{"formula": "cubic mercuric telluride", "case": "on the lattice of CdTe", "xc": "HSEsol", "computed electronic band gap [eV]": 0.00, "experiment": "unstrained HgTe (F-43m): band gap = 0.0 eV (300 K)"}
{"formula": "Mg2PbN2", "sg": "P-3m1, no. 164", "xc": "r2SCAN meta-GGA", "remark": "doubtful: the gap is so narrow that the bands may be crossed or inverted", "computed electronic band gap [eV]": 0.12}
{"formula": "shandite-type Ni3Pb2Se2", "sg": "R-3m", "xc": "LDA (VWN)", "computed electronic band gap [eV]": 0.00}
{"formula": "zinc-blende aluminium phosphide", "case": "+2.25% shear strain between [001] and [110]", "xc": "DFT (PBEsol)", "computed electronic band gap [eV]": 1.34, "experiment": "unstrained AlP (zinc blende, F-43m): band gap = 2.43 eV (298 K)"}
{"formula": "In2AgTi", "sg": "P3m1, no. 156", "xc": "optB88-vdW", "computed electronic band gap [eV]": 0.00}
{"formula": "zinc-blende gallium(III) phosphide", "case": "-0.8% biaxial strain in the (001) plane", "xc": "DFT (PBEsol)", "computed electronic band gap [eV]": 1.37, "experiment": "unstrained GaP (F-43m): band gap = 2.26 eV (300 K)"}
{"formula": "ScC2", "sg": "P6/mmm, no. 191", "case": "on the lattice of ScB2", "xc": "DFT (PBEsol)", "computed electronic band gap [eV]": 0.00}
{"formula": "cesium auride (CsAu)", "sg": "Pm-3m, no. 221", "case": "-3.6% uniaxial strain along [001], other dimensions held", "xc": "DFT (PBEsol)", "computed electronic band gap [eV]": 0.68, "experiment": "unstrained CsAu (Pm-3m): optical gap = 2.6 eV (optical absorption)"}
{"formula": "platinum monosulfide (PtS)", "sg": "P4_2/mmc, no. 131", "xc": "GW (G₀W₀@PBEsol)", "computed electronic band gap [eV]": 1.20, "experiment": "band gap = 0.64 eV (thermal gap)"}
{"formula": "SnSi5", "sg": "I-4m2, no. 119", "case": "-3% biaxial strain in the (001) plane", "xc": "DFT (PBEsol)", "computed electronic band gap [eV]": 0.00}
{"formula": "Ga3P2N", "sg": "I-4m2, no. 119", "xc": "PBE0@PBE", "computed electronic band gap [eV]": 1.75}
{"formula": "boron phosphide (BP)", "sg": "P-6m2, no. 187", "xc": "HSE06 hybrid DFT", "computed electronic band gap [eV]": 1.07, "experiment": "BP (adamantine, F-43m): band gap = 2.0 eV (300 K)"}
{"formula": "RuIrGeV", "sg": "P4mm, no. 99", "xc": "r2SCAN+SOC", "computed electronic band gap [eV]": 0.00}
{"formula": "Al2Hf", "sg": "P6/mmm, no. 191", "xc": "DFT (PBEsol)", "computed electronic band gap [eV]": 0.00}
{"formula": "ε-iron monosilicide", "sg": "P2_13, no. 198", "xc": "PBE0", "remark": "doubtful", "computed electronic band gap [eV]": 1.85, "experiment": "band gap = 0.06 eV (cubic, approximate, below 100 K; gap closes at higher temperature)"}
{"formula": "3C-SiC", "sg": "F-43m", "case": "-1% uniaxial strain along [110]", "xc": "revPBE+D3(BJ)", "computed electronic band gap [eV]": 1.23, "experiment": "unstrained SiC (β (cubic, 3C), F-43m): band gap = 2.3 eV"}